Simulation summary

CaCd2Sb2 in P-3m1, No. 164
functional: DFT-r2SCAN
remark: without LO-TO splitting
highest-frequency Γ mode without LO–TO splitting: 167 cm-1

beta-Si3N4
functional: PET-OMat-S (machine-learned potential)
atomic volume: 10.6 Å3/atom
expt.: volume = 10.39 Å³/atom (150 K, diffraction)

Hf4Zr2NbN7 in C2/m, No. 12, uniaxial strain ε = +3% along [001]
functional: SCAN
calculated bandgap energy: 0.00 eV

Sc2AlN3 in P-3m1, No. 164
functional: DFT-PBEsol
atomic volume: 10.2 Å3/atom

SnSi4Ge5 in I-4, No. 82, uniaxial strain ε = +2% along [100]
functional: PET-OMat-S (machine-learned potential)
atomic volume: 23.5 Å3/atom

PtCoGeSi in Pm, No. 6, ε_biax = +3% in the (100) plane
functional: DFT-PBEsol
calculated bandgap energy: 0.00 eV

C14 ScFe2 in P63/mmc
functional: DFT-PBE
N(E) within ~0.4 eV of EF: 0.916 states/eV per atom
spin polarisation near the Fermi level: 3.41 %
largest single-site spin moment (m_max): 1.690 Bohr magnetons

ZrGe3O8 in C222, No. 21
functional: HSE06@PBE
calculated bandgap energy: 3.90 eV

AuCrTe2 in P-3m1, No. 164
functional: DFT-PBEsol
N(E) within ~0.2 eV of EF: 0.364 states/eV per atom
mean magnitude of the group velocity on the Fermi surface: 5.197 10⁵ m/s
spin polarisation near the Fermi level: 29.78 %
largest single-site spin moment (m_max): 3.005 Bohr magnetons

YIn2Al2N5 in Cm, No. 8
functional: PET-OMAD-S+D3(BJ) (machine-learned potential)
remark: without LO-TO splitting
highest-frequency Γ mode without LO–TO splitting: 705 cm-1

Ge2SiN4 in Pm, No. 6
functional: DFT-PBE
remark: doubtful: it includes the strain energy of another functional's geometry
formation energy: -0.29 eV/atom

Al3P2As in P3m1, No. 156
functional: DFT (LDA)
reciprocal of the direction-averaged inverse hole effective mass: 0.309 m_0
VRH shear modulus G: 45.20 GPa
modulus of elasticity (Hill average): 115.2 GPa
single-crystal elastic constant C11: 154.3 GPa
single-crystal elastic constant C12: 55.20 GPa

GaAl2Sb2As in Imm2, No. 44
functional: DFT-PBE
CBM effective mass: 0.05 m_0

rock-salt NaI
functional: WC
CBM effective mass: 0.26 m_0

Sc4InN5 in C2/m, No. 12, [100] axis strained by +2%, remaining dimensions unchanged
functional: DFT-PBE
total energy per atom referenced to zero strain: 5.496 meV atom⁻¹
uniaxial stress (tension positive): 7.356 GPa

O'3-NaNiO2 in C2/m, -3.6% biaxial strain in the (001) plane
functional: DFT-PBEsol
magnetic moment: 0.25 Bohr magnetons per atom

BaSnZr2O6 in Cmcm, No. 63
functional: MACE-MPA-0 (machine-learned potential)
remark: without LO-TO splitting
highest-frequency Γ mode without LO–TO splitting: 736 cm-1

AlBNSb in Cm, -1.5% uniaxial strain along [010]
functional: SevenNet-0 (machine-learned potential)
atomic volume: 16.2 Å3/atom

GeSn4C5 in R3m, No. 160
functional: rev-vdW-DF2
ρ: 6.491 g cm⁻³
average nearest-neighbor distance ⟨dNN⟩: 2.120 Å
lattice parameter a: 2.876 Å
length of lattice vector c: 65.10 Å
avg. 1NN shell distance (Sn site): 2.904 Å

RuPt in P4/mmm, +1.6% biaxial strain in the (001) plane, other dimensions held
functional: DFT-r2SCAN
N(E) within ~0.2 eV of EF: 1.408 states/eV per atom
mean magnitude of the group velocity on the Fermi surface: 4.635 10⁵ m/s
total energy per atom referenced to zero strain: 14.90 meV atom⁻¹
average of the two in-plane principal stresses (tension taken as positive): 9.935 GPa

LiCrTiO4 in Imma, No. 74, ε_biax = +0.8% in the (010) plane
functional: DFT (LDA)
magnetic moment: 0.00 Bohr magnetons per atom

InGaNAs in R3m, No. 160, [0001], [1-100] shear strain component = +4.5%
functional: MACE-MPA-0 (machine-learned potential)
total energy per atom referenced to zero strain: 2.678 meV atom⁻¹
σ_shear: 0.978 GPa

AlBP2 in Pmm2, No. 25
functional: rev-vdW-DF2
calculated bandgap energy: 0.49 eV

Rb6Cl5Br in Cmmm, No. 65
functional: PET-OMAD-S (machine-learned potential)
min. optical phonon freq. at Γ (imag. as negative): 37.25 cm-1